Within HSE06, Sr4Ce4O11(O2) (Pm) is found to have a calculated E_g^dir of 4.06 eV and a calculated band gap in the presence of spin-orbit coupling of 3.89 eV. La2ZrO5 (Pnma) was studied in HSE06, where its calculated E_g^dir equals 5.26 eV, its density equals 5.99 g cm⁻³ and its energy relative to competing phases equals 21 meV/atom. NaOH (P21/m) was studied in r²SCAN+rVV10, where its calculated E_g^dir equals 4.23 eV. Experiment gives PbO (P4/nmm) a smallest direct gap of 2.84 eV (300 K, optical absorption). Experiment gives PbO (phase not stated) a band gap of 1.9 eV (298 K). PbO (Cmcm) was studied in HSE06, where its calculated E_g^dir equals 2.72 eV and its calculated band gap in the presence of spin-orbit coupling equals 2.59 eV. Li2MgSn6B16N16Se14 (P3) was studied in HSE06, where its calculated E_g^dir equals 1.61 eV. π-YBO3 was studied in HSE06, where its calculated E_g^dir equals 7.20 eV. Within HSE06, In2Se2S (I41md) is found to have a calculated E_g^dir of 2.35 eV. Within HSE06, PbLu2UO8 (I-4m2) is found to have a calculated E_g^dir of 1.55 eV, a density of 10.62 g cm⁻³ and an energy relative to competing phases of 108 meV/atom. K24Mo11O45 (Pm) was studied in HSE06, where its calculated E_g^dir equals 2.21 eV. Within HSE06+D3, InClF2 (Cmcm) is found to have a calculated E_g^dir of 4.67 eV, a calculated band gap in the presence of spin-orbit coupling of 4.65 eV, a density of 4.25 g cm⁻³ and an energy relative to competing phases of 37 meV/atom. Within HSE06, Sr6Ca2As2Te5 (R-3m) is found to have a calculated E_g^dir of 2.66 eV and a calculated band gap in the presence of spin-orbit coupling of 2.13 eV. Within HSE06, TlNbO3 (P4mm) is found to have a calculated E_g^dir of 3.57 eV. In experiments on Mg2SiO4 (Pnma), the optical gap is 8.4 eV (optical absorption and reflectivity). Within HSE06, Mg2SiO4 (Cmc21) is found to have a calculated E_g^dir of 6.75 eV. Within HSE06, LiTi2N3 (Cmcm) is found to have a calculated E_g^dir of 0.72 eV and a density of 3.63 g cm⁻³. CsCuSnS3 (I-4m2) was studied in r²SCAN+rVV10, where its calculated E_g^dir equals 0.30 eV. Experimentally, Sb2S3 (Pnma) has a smallest direct gap of 1.72 eV (single crystal, direct, optical absorption). Experimentally, Sb2S3 (black, Pnma) has a density of 4.6 g/cm³ (298 K). Experimentally, Sb2S3 (orthorhombic stibnite, Pnma) has a band gap of 1.7 eV (single crystal, optical absorption). Sb2S3 (P-3m1) was studied in HSE06+D3, where its calculated E_g^dir equals 0.72 eV, its calculated band gap in the presence of spin-orbit coupling equals 0.62 eV, its density equals 4.80 g cm⁻³ and its energy relative to competing phases equals 93 meV/atom. Experimentally, ScVO4 (I41/amd) has an optical gap of 3.49 eV (77 K, lowest band of the luminescence excitation spectrum). Within HSE06, zircon-type ScVO4 is found to have a calculated E_g^dir of 4.17 eV. Al3SbTe3 (C2221) was studied in HSE06, where its calculated E_g^dir equals 1.89 eV. Within HSEsol, Zn2Al2Te5 (P21) is found to have a calculated E_g^dir of 2.50 eV, a density of 5.14 g cm⁻³ and an energy relative to competing phases of 12 meV/atom. Al7TiV7BO28 (P1) was studied in HSE06, where its calculated E_g^dir equals 2.49 eV, its density equals 3.65 g cm⁻³ and its energy relative to competing phases equals 73 meV/atom. LaInN2 (I-42d) was studied in HSE06, where its calculated E_g^dir equals 2.19 eV and its density equals 6.36 g cm⁻³. Within HSE06, YCdTiO4F (Pnma) is found to have a calculated E_g^dir of 4.27 eV and a density of 5.02 g cm⁻³. Rb2Zn2ThSeS4 (Cmc21) was studied in HSE06, where its calculated E_g^dir equals 2.68 eV and its calculated band gap in the presence of spin-orbit coupling equals 2.63 eV. NaHg2AlO4 (P2/c) was studied in r²SCAN, where its calculated E_g^dir equals 2.50 eV.